Simulation summary

| Compound | Symmetry | Case | experiment | Method | Remark | Top optical phonon [cm-1] |
|---|---|---|---|---|---|---|
| CuPt-ordered GaP0.5As0.5 | #160 | ε_biax = -1.5% in the (11-20) plane | - | DFT (PBEsol) | without LO-TO splitting | 363 |
| Cd3S2Te | P3m1 | -2% biaxial strain in the (0001) plane | - | DFT (PBE) | without LO-TO splitting | 278 |
| BAlSb2 | #160 | - | - | PET-MAD-S 1.6 (machine-learned potential) | without LO-TO splitting | 550 |
| fluorite magnesium fluoride | - | - | MgF2 (rutile, P42/mnm): highest zone-centre phonon 511.2 cm⁻¹ (single crystal, 300 K, Raman spectroscopy) | PW91 | without LO-TO splitting | 387 |
| hcp ruthenium | - | - | - | DFT (PBE) | without LO-TO splitting | 252 |
| 1T-hafnium diselenide | - | ε_biax = -0.5% in the (0001) plane | - | PET-OMat-S+D3(BJ) (machine-learned potential) | without LO-TO splitting | 223 |
| RuNbN2 | #174 | - | - | MACE-MPA-0 (machine-learned potential) | without LO-TO splitting | 519 |
| Pt7Co6Fe | #123 | - | - | MACE-MPA-0 (machine-learned potential) | without LO-TO splitting | 238 |